In the lab, Br2ORb4 (I4/mmm) shows a volume of 36.52 Å³/atom (diffraction). Calculations on Br$_{2}$ORb$_{4}$ [I4/mmm, No. 139] with PBEsol yield a volume of 36 Å³/atom.

Calculations on Al2InP3 [P6322] with r²SCAN yield a calculated band gap of 0.0 eV.

Calculations on Pd7Ni [Fm-3m] with PBEsol yield a net magnetic moment of 0.4 μB/atom.

Calculations on In2SnCl2Br2 [C2/m] with r2SCAN+rVV10 yield a shear modulus (Hill average) of 5.01 GPa, a Young's modulus (Hill average) of 13.87 GPa, a Poisson's ratio (Hill average) of 0.384, a longitudinal speed of sound in a polycrystal of 2.474 km/s and a transverse speed of sound in a polycrystal of 1.074 km/s.

Calculations on BrMgS$_{2}$Sb [C2/m, No. 12] with r²SCAN (remark: without LO-TO splitting) yield a highest zone-center phonon frequency of 341 cm-1.

Calculations on La$_{2}$NiZn [Fm$\bar{3}$m, No. 225] (on the lattice of Y2NiZn) with PBEsol yield a calculated band gap of 0.0 eV.

With PBEsol, we obtain for ScZr$_{4}$ [I4/m, No. 87] an elastic constant C33 of 110.8 GPa, an elastic constant C44 of 47.92 GPa, a Poisson's ratio (Hill average) of 0.328, a longitudinal speed of sound in a polycrystal of 4.658 km/s, a transverse speed of sound in a polycrystal of 2.357 km/s and an elastic Debye temperature of 279.6 K.

Calculations on Cd$_{2}$GeN$_{4}$Si [I$\bar{4}$, No. 82] with PBEsol+D3(BJ) yield a formation energy of -0.5 eV/atom.